Crystal, Symmetry, System, lab value, Theory, Volume per atom [Å^3/atom]
CuS, P3m1, -, CuS (P63/mmc): volume 17.01 Å³/atom (diffraction), r2SCAN, 17.3
tetragonal Bi2O2Te, "I4/mmm, no. 139", (100) in-plane biaxial strain of +1.6%, -, PET-OMAD-S (machine-learned potential), 20.2
trigonal ScYCs2Se4, "P-3m1, no. 164", (11-20) in-plane biaxial strain of +1.2%, -, HSE06, 31.3
LaNi4Co, Cmmm, -, -, PBEsol, 13.7